marcasite-type osmium diphosphide [Pnnm], +1.6% uniaxial strain along [010] by DFT (PBEsol) (remark: without LO-TO splitting) => top optical phonon 525 cm⁻¹
hcp zirconium by PET-OMat-S (machine-learned potential) => volume 23.4 Å³ per atom [measured: volume 23.28 Å³/atom (diffraction)]
Fe₂Ga₂SiO₈ [C2/m] by PBE+U => volume 11.2 Å³ per atom
CuAl₅ [P3̄m1], -3% uniaxial strain along [0001] by optB86b-vdW => density of states within about 0.4 eV of the Fermi level 0.357 states/eV per atom, energy relative to the unstrained cell 3.367 meV/atom, uniaxial stress, positive in tension -1.372 GPa
GdVO4 [I41/amd], -2% biaxial strain in the (110) plane by DFT (PBE) => lattice constant a 7.307 Å, lattice constant c 6.250 Å, density 5.423 g/cm³, mean distance to the nearest neighbour 1.827 Å, shortest distance from V to its first shell of neighbours 1.719 Å, longest distance from V to its first shell of neighbours 1.719 Å [measured: unstrained GdVO4 (I41/amd): density 5.47 g/cm³ (single crystal); unstrained GdVO4 (ZrSiO4 type, I41/amd): a = 7.18, c = 6.3 Å]
ordered Ag₂Sb₀.₂₅As₀.₇₅ [Amm2] by PBE+D3 (remark: doubtful: it includes the strain energy of another functional's geometry) => energy of formation 0.13 eV per atom
Al₂SbF [P6̄m2], on the lattice of Ga2SbF by rev-vdW-DF2 => calculated band gap 0.00 eV
AlSbP₂Cl₂ [P2/m] by DFT (PBEsol) => density of states within about 0.2 eV of the Fermi level 0.240 states/eV per atom
IrCo₃ [Pm3̄m] by r2SCAN meta-GGA (remark: doubtful) => mean Fermi velocity 4.093 10⁵ m/s
LaAg₂ [Imma], +1% biaxial strain in the (010) plane by DFT (PBEsol) => lattice constant a 4.840 Å, lattice constant b 7.051 Å, lattice constant c 8.213 Å, density 8.405 g/cm³, mean distance to the nearest neighbour 2.926 Å, shortest distance from La to its first shell of neighbours 3.207 Å
cobalt pentlandite (Co₉S₈) by DFT (PBEsol) => volume 13.2 Å³ per atom [measured: volume 14.39 Å³/atom (diffraction)]
NaAgCoO₂ [C2/m] by r2SCAN meta-GGA => largest spin moment on one atom 2.510 μB
GeSiO4 [P21], +1.5% uniaxial strain along [100], other dimensions held by MACE-MPA-0+D3(BJ) (machine-learned potential) => energy relative to the unstrained cell 0.552 meV/atom, uniaxial stress, positive in tension 0.766 GPa
AuGaCl₄ [C2/m], on the lattice of AuScCl4 by PBE+D3(BJ) => mean distance to the nearest neighbour 2.446 Å, mean distance from the Ga site to its 6 nearest neighbours 2.437 Å
Li₂NbBiO₆ [R3] by SevenNet-l3i5 (machine-learned potential) => elastic constant C44 8.33 GPa, Poisson's ratio (Hill average) 0.370, longitudinal speed of sound in a polycrystal 4.112 km/s, transverse speed of sound in a polycrystal 1.865 km/s, elastic Debye temperature 270.6 K
Ni₂Ge (dinickel germanide) [P6₃/mmc], on the lattice of Ni2Si by DFT-LDA => largest spin moment on one atom 0.000 μB
FeSb2 [Pnnm] by PET-OMat-S (machine-learned potential) (remark: without LO-TO splitting) => top optical phonon 270 cm⁻¹ [measured: highest zone-centre phonon 269 cm⁻¹ (orthorhombic Pnnm, single crystal, 295 K, polarized infrared reflectance)]
CsCl-type thorium monophosphide by DFT (PBEsol) (remark: without LO-TO splitting) => top optical phonon 209 cm⁻¹
TiSnTaS6 [P3m1], -1% biaxial strain in the (0001) plane by r2SCAN+D3(BJ) => density of states within about 0.2 eV of the Fermi level 0.254 states/eV per atom, energy relative to the unstrained cell 2.633 meV/atom, mean in-plane stress, positive in tension -1.970 GPa
GaAl3As4 [Cm], Cm order with 46% unlike pairs by DFT (PBEsol) => volume 22.9 Å³ per atom
Sc2Ti2S7 [C2/m] by revTPSS (remark: doubtful: it includes the strain energy of another functional's geometry) => energy of formation -1.43 eV per atom
SbSi₂TaO₈ [I4̄m2] by HSE06@PBE => calculated smallest direct gap 2.304 eV
L10 TiGa by DFT (PBEsol) => volume 15.1 Å³ per atom
Li3Zn [Fm-3m] by PET-OMAD-S (machine-learned potential) (remark: without LO-TO splitting) => top optical phonon 369 cm⁻¹
LuScSi₂O₇ [C2], -0.8% biaxial strain in the (010) plane by DFT (PBEsol) => lattice constant a 6.542 Å, lattice constant b 8.693 Å, lattice constant c 4.665 Å, density 4.969 g/cm³, mean distance to the nearest neighbour 1.723 Å, shortest distance from Si to its first shell of neighbours 1.626 Å
ordered Mg₀.₂₅Cd₀.₅Zn₀.₂₅S [P3m1] by DFT-LDA => mean electron mass 0.15 electron masses
NbWSe4 [P-6m2] by rev-vdW-DF2 => density 7.722 g/cm³, mean distance to the nearest neighbour 2.576 Å, lattice constant a 3.374 Å, lattice constant c 12.93 Å, mean distance from the Se site to its 3 nearest neighbours 2.576 Å
Pb₂NbSnO₆ [P4/mmm], at 2.5 GPa by MACE-MPA-0 (machine-learned potential) => volume 13.8 Å³ per atom
Mn₂W₂O₇ [C2/m] by r2SCAN meta-GGA => largest spin moment on one atom 4.510 μB
In₂AgZn [Fm3̄m] by r2SCAN meta-GGA => volume 21.0 Å³ per atom
ordered Ga₀.₅Al₀.₅As [P3m1], +1% biaxial strain in the (0001) plane by mBJ => calculated smallest direct gap 1.448 eV
PtPd₅Si₃ [Amm2] by DFT (PBE) => volume 14.5 Å³ per atom